We ran PBEsol on SrAs₂Se₃S (space group P1) (P1 ordering, 59% unlike pairs) and found that its volume per atom is 27.5 Å3/atom.

We ran HSE06 on stannite Cu₂HgGeS₄ (biaxially strained by +1% in the (100) plane) and found that its volume per atom is 20.3 Å3/atom. Measurements on unstrained Cu2HgGeS4 (I-42m) find a volume of 19.84 Å³/atom (diffraction).

We ran PET-OMat-S+D3(BJ) (machine-learned potential) on C₃H₃BrN₂S₃ (space group P2₁/m) and found that its volume per atom is 16.1 Å3/atom.

We ran PET-OMat-S+D3(BJ) (machine-learned potential) on Mg2Cd5Te7 (space group R3m) and found that its volume per atom is 34.2 Å3/atom.

When Ti₂Ir₂Zn (space group P4/mbm) is calculated with PBEsol, the volume per atom is 15.4 Å3/atom.

When TaSi6CGe6 (space group R3m) is calculated with MACE-MPA-0 (machine-learned potential), the volume per atom is 20.0 Å3/atom.

When Nb₂MoO₆ (space group P3̄1m) is calculated with r²SCAN, the volume per atom is 11.3 Å3/atom.

When Hf₂Sn₃Se₁₀ (space group P3̄m1) is calculated with r²SCAN+D3(BJ), the volume per atom is 25.9 Å3/atom.

When C6H10Cl4N4Sn (space group P-1) is calculated with PET-OMat-S+D3(BJ) (machine-learned potential), the volume per atom is 13.9 Å3/atom.

When Hg4SSe2Te (space group R3m) (-0.75% biaxial strain in the (10-10) plane) is calculated with N12, the volume per atom is 29.8 Å3/atom.

When TiCu₆Al₆ (space group Immm) is calculated with r²SCAN, the volume per atom is 13.5 Å3/atom.

When BaCuAg₂In (space group I4mm) (-3% axial strain in the [001] direction) is calculated with PET-OMat-S (machine-learned potential), the volume per atom is 24.9 Å3/atom.

When InSn3 (space group I-42d) is calculated with HSE06, the volume per atom is 27.3 Å3/atom.

We ran PBEsol on pyrochlore Y₂V₂O₇ (under an applied pressure of 3 GPa) and found that its volume per atom is 11.0 Å3/atom.

When Cu3CdHfO6 (space group R3m) is calculated with PBEsol, the volume per atom is 12.7 Å3/atom.

We ran r²SCAN on ordered Ba₀.₈Ca₀.₂Te (space group R3̄m) (biaxially strained by +3% in the (0001) plane) and found that its volume per atom is 42.9 Å3/atom.

We ran r²SCAN on WMoRuCu (space group Pmm2) (under an applied pressure of 10 GPa) and found that its volume per atom is 13.7 Å3/atom.

We ran HSE06+D3 on C4H10Cl2N10Zn (space group C2/c) and found that its volume per atom is 11.0 Å3/atom. In the lab, it shows a volume of 11.06 Å³/atom (120 K, diffraction).

When Hf₃Nb₄N₇ (space group C2/m) is calculated with MACE-MPA-0 (machine-learned potential), the volume per atom is 11.4 Å3/atom.

When Y₄AuAl₃ (space group Pmm2) is calculated with BEEF-vdW, the volume per atom is 24.5 Å3/atom.

When AgPt4Zn3 (space group I4/mmm) is calculated with MACE-MPA-0 (machine-learned potential), the volume per atom is 15.1 Å3/atom.

We ran r²SCAN on In₂HfBr₂I₄ (space group C2/m) (biaxially strained by +3% in the (100) plane) and found that its volume per atom is 39.7 Å3/atom.

When ZnInAlTe₄ (space group I4̄) is calculated with PBEsol, the volume per atom is 31.4 Å3/atom.

We ran LDA on ordered In₀.₅Ga₀.₅Sb (space group P4/mmm) (+3% axial strain in the [110] direction) and found that its volume per atom is 25.7 Å3/atom.